According to rev-vdW-DF2, cupric sulfide (space group Fm-3m, no. 225) has a volume of 14.4 Å³/atom. In the lab, CuS (P63/mmc) shows a volume of 16.82 Å³/atom (55 K, diffraction).
According to rev-vdW-DF2, N2PCl (space group P3m1) has a volume of 11.3 Å³/atom.
According to MEAM (force field), intermetallic Cu5Co3 (space group P-6m2, no. 187) (at 12 GPa) has a volume of 12.0 Å³/atom.
At the PET-MAD-S 1.6 (machine-learned potential) level, Ba2SbNbSe6 (space group P-3m1) shows a volume of 29.7 Å³/atom.
According to SevenNet-0 (machine-learned potential), intermetallic NiCu3Al8 (space group C2, no. 5) has a volume of 14.7 Å³/atom.
According to r2SCAN, thenardite-type silver(I) sulfate has a volume of 13.6 Å³/atom. In experiments on it, the volume is 13.40 Å³/atom (diffraction).
According to PBEsol, the sodium bismuth hafnium oxide NaBiHf2O6 (space group P4/mmm, no. 123) (at 5 GPa) has a volume of 13.2 Å³/atom.
According to PBE, HfTiO4 (space group P2/c) (+0.8% biaxial strain in the (001) plane) has a volume of 11.5 Å³/atom.
According to WC, fcc nickel has a volume of 10.5 Å³/atom. In experiments on it, the volume is 10.94 Å³/atom (293 K, diffraction).
According to PBEsol, SiO2 (space group P6222) (-2% biaxial strain in the (0001) plane) has a volume of 13.6 Å³/atom. When unstrained SiO2 (P6222) is measured, the volume is 13.23 Å³/atom (diffraction).
According to PBE, SiTeH2 (space group P4/mmm) has a volume of 16.0 Å³/atom.
At the MACE-MPA-0+D3(BJ) (machine-learned potential) level, W3MoS7Se (space group P3m1, no. 156) shows a volume of 18.2 Å³/atom.
According to PBE, half-Heusler titanium cobalt antimonide (biaxial ε_∥ = +1.2%, (111) plane) has a volume of 17.3 Å³/atom.
According to PBE, intermetallic Zr4Mo5Fe3 (space group C2/m, no. 12) (uniaxial strain ε = -1% along [010]) has a volume of 16.8 Å³/atom.
According to GFN1-xTB (tight binding), the gallium aluminum nitride Ga5AlN6 (space group P3m1, no. 156) (biaxial ε_∥ = +0.8%, (0001) plane) has a volume of 13.0 Å³/atom.
At the rSCAN level, GaAlP2 (space group P-4m2) (-1.5% uniaxial strain along [100]) shows a volume of 20.2 Å³/atom.